First-principles data

## L10 CoPt, antiferromagnetic order between adjacent (110) planes
DFT (PBE) results
mean atomic volume: 13 A^3/atom
measured: CoPt (P4/mmm): volume 13.34 Å³/atom (diffraction)

## BaIn4Ga3 in No. 123
DFT-LDA results
mean atomic volume: 24 A^3/atom

## Li2MnO2F in Cc, +1% biaxial strain in the (001) plane
CHGNet 0.3.0 (machine-learned potential) results
mean atomic volume: 9 A^3/atom

## Sn2Ge3S2Te3 in No. 8, -2.4% [010] uniaxial strain
DFT-LDA results
mean atomic volume: 25 A^3/atom

## ScYN2 in No. 156
DFT (PBEsol) results
mean atomic volume: 15 A^3/atom

## ordered Al0.5In0.5N in No. 166
DFT (PBEsol) results
mean atomic volume: 10 A^3/atom

## ordered Mg0.8Zn0.2O in No. 12
DFT (PBE) results
mean atomic volume: 10 A^3/atom

## Pt3Cd3Ga2 in Pmm2
optB86b-vdW results
mean atomic volume: 18 A^3/atom

## Ge4S5Se3 in Cm
DFT (PBEsol) results
mean atomic volume: 20 A^3/atom

## Hf2Zr2SnS10 in No. 164
PET-OMAD-S+D3(BJ) (machine-learned potential) results
mean atomic volume: 21 A^3/atom

## CaMgMo2Se8 in No. 82
DFT (PBEsol) results
mean atomic volume: 25 A^3/atom

## Sn2F3I in Cmcm
DFT-LDA results
mean atomic volume: 21 A^3/atom
measured: volume 22.97 Å³/atom (diffraction)

## AuBiCr2O6 in Pmm2
DFT (PBEsol) results
mean atomic volume: 12 A^3/atom

## wurtzite CdTe in P63mc, started as wurtzite
DFT (PBEsol) results
mean atomic volume: 34 A^3/atom
measured: CdTe (F-43m): volume 34.01 Å³/atom (diffraction)

## ordered Sn0.5Ge0.5O2 in No. 119, +1.2% [001] uniaxial strain
PET-OMAD-S (machine-learned potential) results
mean atomic volume: 12 A^3/atom

## B2 ScRu in No. 221
r2SCAN meta-GGA results
mean atomic volume: 16 A^3/atom
measured: volume 16.43 Å³/atom (diffraction)

## TiTa2NbO8 in No. 71, under an applied pressure of 4 GPa
r2SCAN meta-GGA results
mean atomic volume: 11 A^3/atom

## Ga2AlSb3 in No. 119, -2% (001) biaxial strain
MACE-MPA-0 (machine-learned potential) results
mean atomic volume: 29 A^3/atom

## Te-I
r2SCAN meta-GGA results
mean atomic volume: 36 A^3/atom
measured: volume 33.94 Å³/atom (diffraction)

## NaNiPO4 in No. 62
PBE+U results
mean atomic volume: 12 A^3/atom

## SnZrS4 in No. 156
PBE+D3(BJ) results
mean atomic volume: 22 A^3/atom

## hexagonal ZnS, +1.2% (0001) biaxial strain
PBE+D3 results
mean atomic volume: 20 A^3/atom
measured: unstrained ZnS (P63mc): volume 19.81 Å³/atom (diffraction)

## In2GeHfO7 in No. 8, -1.5% (001) biaxial strain
DFT (PBE) results
mean atomic volume: 15 A^3/atom

## ordered Sc0.5In0.5N in No. 166
PET-MAD-S 1.6 (machine-learned potential) results
mean atomic volume: 12 A^3/atom

## MgGa2Sb2 in R-3m
WC results
mean atomic volume: 26 A^3/atom

## ScInAl4N6 in No. 8, -0.75% (010) biaxial strain
PET-MAD-S 1.6 (machine-learned potential) results
mean atomic volume: 12 A^3/atom

## PdTeSe in P3m1
optB88-vdW results
mean atomic volume: 24 A^3/atom

## MgAl3B8 in No. 47, +3.6% (001) biaxial strain
DFT (PBE) results
mean atomic volume: 9 A^3/atom

## HgZn5S6 in No. 6
Stillinger-Weber (force field) results
mean atomic volume: 21 A^3/atom

## WTiMo2S8 in No. 187
GFN1-xTB (tight binding) results
remark: doubtful: it relaxed to a cell whose proportions differ from the given one's by over 8%
mean atomic volume: 17 A^3/atom

## B2NP in No. 187, under an applied pressure of 3 GPa
PET-MAD-S 1.6+D3(BJ) (machine-learned potential) results
mean atomic volume: 12 A^3/atom

## chalcopyrite AgGaS2
r2SCAN meta-GGA results
mean atomic volume: 21 A^3/atom
measured: volume 21.15 Å³/atom (diffraction)